DFT (PBEsol) run on rhombohedral AgCrSeTe (space group R3m) finished: average volume per atom = 26.2 Å³ per atom
SevenNet-l3i5 (machine-learned potential) run on hexagonal In2GaAlSe6 (space group P-6m2) finished: average volume per atom = 25.6 Å³ per atom
DFT (PBEsol) run on B20 NiSi (space group P213) finished: average volume per atom = 11.2 Å³ per atom [experimental value: NiSi (Pnma): volume 12.10 Å³/atom (diffraction)]
PET-OMat-S (machine-learned potential) run on ScGaN2 (space group R-3m) (remark: without LO-TO splitting) finished: ω_max(Γ) = 655 1/cm